{"formula": "TiCu2Al", "sg": "P63/mmc", "xc": "EAM (force field)", "atomic volume [Å³/atom]": 15, "measured": "TiCu2Al (Fm-3m): volume 13.66 Å³/atom (diffraction)"}
{"formula": "Pt2S3Te", "sg": "P-1, triclinic", "case": "pressurized to 2 GPa", "xc": "r²SCAN", "atomic volume [Å³/atom]": 21}
{"formula": "carbon dioxide", "sg": "P4_2/mnm, tetragonal", "case": "pressurized to 6 GPa", "xc": "rVV10", "atomic volume [Å³/atom]": 11, "measured": "CO2 (Pa-3) at ambient pressure: volume 14.82 Å³/atom (150 K, diffraction)"}
{"formula": "Ta5W4Ru", "sg": "P4/mmm", "xc": "HSE", "atomic volume [Å³/atom]": 17}
{"formula": "Cu2MnGeS4", "sg": "I-42m, tetragonal", "case": "(001) in-plane biaxial strain of +2%", "xc": "rVV10", "atomic volume [Å³/atom]": 20}
{"formula": "Mo2Al3", "sg": "I4/mmm, tetragonal", "case": "pressurized to 6 GPa", "xc": "r²SCAN", "atomic volume [Å³/atom]": 15}
{"formula": "Rb2PbTe2", "sg": "Ibam, orthorhombic", "case": "(001) in-plane biaxial strain of +0.75%", "xc": "GGA-PBEsol", "atomic volume [Å³/atom]": 46}
{"formula": "FeRu6Sb", "sg": "P4/mmm, tetragonal", "xc": "GGA-PBEsol", "atomic volume [Å³/atom]": 14}